Task: estimate the PBEsol result for a (100)-oriented tetragonal ZrGa₂Al surface in #119 (slab thickness = 5.8 Å).
Answer: density of electronic states g(E) within roughly 0.2 eV on either side of the Fermi level 0.753 states/eV per atom

Q: What does PET-MAD-S 1.6 (machine-learned potential) give for tetragonal elemental lead (Pb) in #141?
A: The mean atomic volume is 32.3 Å³ per atom.
When Pb (Fm-3m) is measured, the volume is 30.32 Å³/atom (diffraction).

Task: estimate the GAM result for the (110) surface of Co2NiAg in P4mm (5.5 Å film).
Answer: density of electronic states g(E) within roughly 0.2 eV on either side of the Fermi level 1.129 states/eV per atom, spin polarization near the Fermi level -72.37 % and max. atomic spin moment ms 1.929 μB

Task: estimate the r2SCAN0 result for MgCdZnSe3 in P3m1.
Answer: calculated largest gap near EF 3.016 eV and calculated energy of the lowest unoccupied state relative to the highest occupied state 3.016 eV